First-principles data

crystal	space group	system	observed	theory	result
tetragonal La₂Cu₄P₃	I-4m2, No. 119	same cell size and shape as La₂Pd₄P₃	-	MACE-MPA-0 (machine-learned potential)	elastic tensor component C44 4.71 GPa; isotropic Poisson ratio (VRH) 0.368
tetragonal Co₅AgCu	I4mm, No. 107	-	-	EAM (force field)	elastic tensor component C44 84.08 GPa; isotropic Poisson ratio (VRH) 0.346; vL (polycrystal) 4.845 km/s; transverse sound velocity vt of the polycrystalline aggregate 2.349 km/s; Debye temperature ΘD from the average sound velocity 341.3 K
Pd6NiSn	P4/mmm	-	-	PET-OMat-S (machine-learned potential)	elastic tensor component C44 65.17 GPa; isotropic Poisson ratio (VRH) 0.377; vL (polycrystal) 4.372 km/s; transverse sound velocity vt of the polycrystalline aggregate 1.944 km/s; Debye temperature ΘD from the average sound velocity 262.6 K
tetragonal In₃P₂As	I-4m2, No. 119	-	-	MACE-MPA-0 (machine-learned potential)	elastic tensor component C44 35.62 GPa; isotropic Poisson ratio (VRH) 0.320; empirical Vickers hardness estimate 3.947 GPa; vL (polycrystal) 4.523 km/s; transverse sound velocity vt of the polycrystalline aggregate 2.328 km/s; Debye temperature ΘD from the average sound velocity 256.8 K
LiVPtHg	F-43m	-	-	DFT-LDA	elastic tensor component C44 69.72 GPa; isotropic Poisson ratio (VRH) 0.394; vL (polycrystal) 4.030 km/s; transverse sound velocity vt of the polycrystalline aggregate 1.688 km/s; Debye temperature ΘD from the average sound velocity 232.9 K
trigonal NaLi₂IrH₆	P-3m1, No. 164	-	-	SevenNet-0 (machine-learned potential)	elastic tensor component C44 2.60 GPa; isotropic Poisson ratio (VRH) 0.261
rhombohedral Bi₂LaGaO₆	R3, No. 146	-	-	MACE-MPA-0+D3(BJ) (machine-learned potential)	elastic tensor component C44 25.52 GPa; isotropic Poisson ratio (VRH) 0.430; vL (polycrystal) 3.744 km/s; transverse sound velocity vt of the polycrystalline aggregate 1.311 km/s; Debye temperature ΘD from the average sound velocity 180.6 K
cubic K₂BiRuO₆	Fm-3m, No. 225	same cell size and shape as K₂NbRuO₆	-	r2SCAN meta-GGA	elastic tensor component C44 81.93 GPa; maximum site-projected spin moment 1.910 μB; isotropic Poisson ratio (VRH) 0.251; vL (polycrystal) 7.274 km/s; transverse sound velocity vt of the polycrystalline aggregate 4.192 km/s; Debye temperature ΘD from the average sound velocity 602.6 K
Co2Rh5Pt	I4/mmm	-	-	PET-OMat-S (machine-learned potential)	elastic tensor component C44 161.1 GPa; isotropic Poisson ratio (VRH) 0.247; vL (polycrystal) 5.351 km/s; transverse sound velocity vt of the polycrystalline aggregate 3.103 km/s; Debye temperature ΘD from the average sound velocity 429.6 K
tetragonal Nb₃C₂	P4/mbm, No. 127	-	-	PET-MAD-S 1.6 (machine-learned potential)	elastic tensor component C44 80.82 GPa; isotropic Poisson ratio (VRH) 0.329; vL (polycrystal) 6.478 km/s; transverse sound velocity vt of the polycrystalline aggregate 3.274 km/s; Debye temperature ΘD from the average sound velocity 475.1 K
tetragonal Fe₄Ni₂GaPb	P-4m2, No. 115	-	-	SevenNet-l3i5 (machine-learned potential)	elastic tensor component C44 63.96 GPa; isotropic Poisson ratio (VRH) 0.384; vL (polycrystal) 4.147 km/s; transverse sound velocity vt of the polycrystalline aggregate 1.800 km/s; Debye temperature ΘD from the average sound velocity 257.1 K
tetragonal Ti₂Fe₂Rh₂GaAl	P-4m2, No. 115	-	-	DFT (PBEsol)	elastic tensor component C44 119.4 GPa; isotropic Poisson ratio (VRH) 0.271; vL (polycrystal) 6.715 km/s; transverse sound velocity vt of the polycrystalline aggregate 3.762 km/s; Debye temperature ΘD from the average sound velocity 532.6 K
Cd2Zn5Se7	R3m	-	-	Stillinger-Weber (force field)	elastic tensor component C44 24.19 GPa; isotropic Poisson ratio (VRH) 0.296; vL (polycrystal) 4.325 km/s; transverse sound velocity vt of the polycrystalline aggregate 2.330 km/s; Debye temperature ΘD from the average sound velocity 268.1 K
γ-CuTi-type TiAg	-	-	-	PET-MAD-S 1.6 (machine-learned potential)	elastic tensor component C44 67.13 GPa; isotropic Poisson ratio (VRH) 0.345; vL (polycrystal) 4.609 km/s; transverse sound velocity vt of the polycrystalline aggregate 2.244 km/s; Debye temperature ΘD from the average sound velocity 290.6 K
tetragonal CaAuMg₃	I4mm, No. 107	-	-	MACE-MPA-0 (machine-learned potential)	elastic tensor component C44 20.37 GPa; isotropic Poisson ratio (VRH) 0.369
rhombohedral InB₄NP₄	R3m, No. 160	-	-	MACE-MPA-0 (machine-learned potential)	elastic tensor component C44 11.92 GPa; isotropic Poisson ratio (VRH) 0.308
tetragonal BeMnO₂	I-42d, No. 122	same cell size and shape as BeCdO₂	-	DFT (PBEsol)	elastic tensor component C44 85.34 GPa; maximum site-projected spin moment 4.401 μB; isotropic Poisson ratio (VRH) 0.271; vL (polycrystal) 6.977 km/s; transverse sound velocity vt of the polycrystalline aggregate 3.914 km/s; Debye temperature ΘD from the average sound velocity 594.0 K
trigonal CoNi₃Cu₂	P-3m1, No. 164	-	-	PET-OMat-S (machine-learned potential)	elastic tensor component C44 63.92 GPa; isotropic Poisson ratio (VRH) 0.309; vL (polycrystal) 5.579 km/s; transverse sound velocity vt of the polycrystalline aggregate 2.933 km/s; Debye temperature ΘD from the average sound velocity 437.6 K
cubic MoCu₃Te₄	P-43m, No. 215	-	-	r2SCAN meta-GGA	elastic tensor component C44 21.72 GPa; isotropic Poisson ratio (VRH) 0.283; vL (polycrystal) 2.798 km/s; transverse sound velocity vt of the polycrystalline aggregate 1.538 km/s; Debye temperature ΘD from the average sound velocity 173.2 K
trigonal sodium hexafluorohafnate	P-31m, No. 162	-	-	PET-MAD-S 1.6 (machine-learned potential)	elastic tensor component C44 40.96 GPa; isotropic Poisson ratio (VRH) 0.280; vL (polycrystal) 4.243 km/s; transverse sound velocity vt of the polycrystalline aggregate 2.344 km/s; Debye temperature ΘD from the average sound velocity 325.4 K
rhombohedral BiAlCl₆	R-3, No. 148	-	-	SevenNet-0 (machine-learned potential)	elastic tensor component C44 23.07 GPa; isotropic Poisson ratio (VRH) 0.190; vL (polycrystal) 3.411 km/s; transverse sound velocity vt of the polycrystalline aggregate 2.110 km/s; Debye temperature ΘD from the average sound velocity 232.5 K
tetragonal YMnPtP₂	I-4m2, No. 119	-	-	MACE-MPA-0 (machine-learned potential)	elastic tensor component C44 48.73 GPa; isotropic Poisson ratio (VRH) 0.306; vL (polycrystal) 4.899 km/s; transverse sound velocity vt of the polycrystalline aggregate 2.592 km/s; Debye temperature ΘD from the average sound velocity 346.4 K
CaZnSb2	I4/mmm	-	-	PET-OMAD-S (machine-learned potential)	elastic tensor component C44 21.36 GPa; isotropic Poisson ratio (VRH) 0.255; vL (polycrystal) 3.692 km/s; transverse sound velocity vt of the polycrystalline aggregate 2.117 km/s; Debye temperature ΘD from the average sound velocity 240.9 K
tetragonal Cd₂Hg₂ZnSe₅	I-4m2, No. 119	-	-	DFT (PBEsol)	elastic tensor component C44 23.70 GPa; isotropic Poisson ratio (VRH) 0.363; vL (polycrystal) 3.386 km/s; transverse sound velocity vt of the polycrystalline aggregate 1.572 km/s; Debye temperature ΘD from the average sound velocity 175.0 K
Ti3IrCo2	P-3m1	-	-	MACE-MPA-0 (machine-learned potential)	elastic tensor component C44 28.64 GPa; isotropic Poisson ratio (VRH) 0.401; vL (polycrystal) 5.066 km/s; transverse sound velocity vt of the polycrystalline aggregate 2.058 km/s; Debye temperature ΘD from the average sound velocity 287.9 K
tetragonal Ti₂Co₂Cu₂InAl	P-4m2, No. 115	-	-	SevenNet-l3i5 (machine-learned potential)	elastic tensor component C44 52.05 GPa; isotropic Poisson ratio (VRH) 0.393; vL (polycrystal) 5.039 km/s; transverse sound velocity vt of the polycrystalline aggregate 2.114 km/s; Debye temperature ΘD from the average sound velocity 297.4 K
A15 iron	Pm-3n, No. 223	-	Fe (Im-3m): longitudinal speed of sound = 5.85 km/s (plate (bulk) velocity), transverse speed of sound = 3.24 km/s (polycrystal, 295 K); Fe (bcc, Im-3m): Poisson's ratio = 0.3; Fe (fcc, Fm-3m): ordered moment = 0.7 μB (for Fe, metastable fcc phase); Fe (phase not stated): Debye temperature = 470 K (low temperature limit)	r2SCAN meta-GGA	elastic tensor component C44 47.95 GPa; maximum site-projected spin moment 2.819 μB; isotropic Poisson ratio (VRH) 0.306; vL (polycrystal) 5.844 km/s; transverse sound velocity vt of the polycrystalline aggregate 3.087 km/s; Debye temperature ΘD from the average sound velocity 448.9 K
Mo6Ru7	R-3m	-	-	PET-OMat-S (machine-learned potential)	elastic tensor component C44 59.40 GPa; isotropic Poisson ratio (VRH) 0.359; vL (polycrystal) 5.841 km/s; transverse sound velocity vt of the polycrystalline aggregate 2.739 km/s; Debye temperature ΘD from the average sound velocity 371.7 K
rhombohedral CdSc₄Ir₂	R-3m, No. 166	-	-	MACE-MPA-0 (machine-learned potential)	elastic tensor component C44 42.39 GPa; isotropic Poisson ratio (VRH) 0.364; vL (polycrystal) 4.186 km/s; transverse sound velocity vt of the polycrystalline aggregate 1.938 km/s; Debye temperature ΘD from the average sound velocity 239.5 K
tetragonal Ti₂MnAu₂CoAl₂	P-4m2, No. 115	-	-	PET-OMat-S (machine-learned potential)	elastic tensor component C44 60.78 GPa; isotropic Poisson ratio (VRH) 0.341; vL (polycrystal) 4.687 km/s; transverse sound velocity vt of the polycrystalline aggregate 2.305 km/s; Debye temperature ΘD from the average sound velocity 315.4 K
tetragonal Zr₂MnZn	P4/mmm, No. 123	-	-	PET-OMat-S (machine-learned potential)	elastic tensor component C44 61.73 GPa; isotropic Poisson ratio (VRH) 0.334; vL (polycrystal) 5.123 km/s; transverse sound velocity vt of the polycrystalline aggregate 2.555 km/s; Debye temperature ΘD from the average sound velocity 329.7 K
tetragonal Ru₈Ga	I4/mmm, No. 139	-	-	MACE-MPA-0 (machine-learned potential)	elastic tensor component C44 176.2 GPa; isotropic Poisson ratio (VRH) 0.266; vL (polycrystal) 6.122 km/s; transverse sound velocity vt of the polycrystalline aggregate 3.456 km/s; Debye temperature ΘD from the average sound velocity 473.2 K